Computed values

orthorhombic PbSr in Cmcm, No. 63, -1% axial strain in the [100] direction by MACE-MPA-0 (machine-learned potential) => atomic volume 37.0 Å3/atom [measured: unstrained PbSr (Cmcm): volume 35.66 Å³/atom (diffraction)]
rhombohedral Sb3GaAs4 in R3m, No. 160 by PET-MAD-S 1.6 (machine-learned potential) => atomic volume 32.9 Å3/atom
orthorhombic bismuth antimonate in Cmmm, No. 65 by DFT-r2SCAN => atomic volume 14.3 Å3/atom [measured: BiSbO4 (C2/c): volume 12.86 Å³/atom (293 K, diffraction)]
tetragonal Hf2SrPbO6 in I-42m, No. 121 by DFT-r2SCAN => atomic volume 13.8 Å3/atom
GaAl3N4 in P-43m, -1% biaxial strain in the (001) plane by DFT-r2SCAN => atomic volume 10.6 Å3/atom
cubic GeSn5N8 in F-43m, No. 216 by DFT-r2SCAN => atomic volume 12.7 Å3/atom
monoclinic LiAuTe4 in P2/c, No. 13 by DFT-PBE => atomic volume 29.9 Å3/atom
hexagonal GeSiO4 in P-6m2, No. 187 by DFT-PBEsol (remark: doubtful) => atomic volume 19.3 Å3/atom
α-trimagnesium diantimonide by PBE+D3(BJ) => atomic volume 25.2 Å3/atom [measured: volume 26.18 Å³/atom (diffraction)]
hexagonal CuAl in P-6m2, No. 187, +1% axial strain in the [1-100] direction by DFT-PBE => atomic volume 13.8 Å3/atom [measured: unstrained CuAl (C2/m): volume 14.03 Å³/atom (diffraction)]
tetragonal Ge3ZrHf2O9 in P4/mmm, No. 123 by DFT (LDA) => atomic volume 13.2 Å3/atom
rock-salt aluminium nitride, +1% axial strain in the [111] direction by PBEsol+D3 => atomic volume 8.3 Å3/atom [measured: unstrained AlN (P63mc): volume 10.43 Å³/atom (diffraction)]